Calculated properties

When Nb3Ir(310) surface [Pm-3n] is calculated with r2SCAN, the surface energy is 2.84 J/m2.
We ran r2SCAN on Bi2Ga4O9 [Pbam] and found that its formation energy is -1.82 eV/atom.
Experiment gives BaNb2O6 (P21/c) a volume of 13.86 Å³/atom (diffraction). When BaNb2O6 (barium metaniobate) [Pbam] is calculated with HSE06, the volume is 13.8 Å³/atom.
We ran r²SCAN+rVV10 on LiMnI4 [P21/c] and found that its mean surface energy of the equilibrium shape is 0.19 J/m², its share of the equilibrium shape on its main form of face is 43 %, its flatness of the equilibrium shape is 1.25, its elongation of the equilibrium shape is 1.67, its sphericity of the equilibrium shape is 0.88 and its formation energy of a 5 nm particle is -0.766 eV per atom.
When the (013) surface of Cr2B [Fddd] is calculated with the study of adsorption in HSE06+D4 (starting from r²SCAN's structures), the adsorption energy of H by HSE06+D4 is -0.85 eV, the adsorption energy of N by HSE06+D4 is -0.90 eV and the adsorption energy of H less that of N by HSE06+D4 is 0.05 eV.
We ran PBEsol on HfAu2 [I4/mmm] and found that its shear modulus is 41 GPa and its Young's modulus is 115 GPa.
When SrS3 (strontium trisulfide) [P-421m] is calculated with r2SCAN, the formation energy is -1.19 eV/atom.
When Ba4Sn11IrO16 [P1] is calculated with r2SCAN, the density is 6.14 g/cm³, the energy above competing phases is 185 meV/atom and the cohesive energy is 4.75 eV/atom.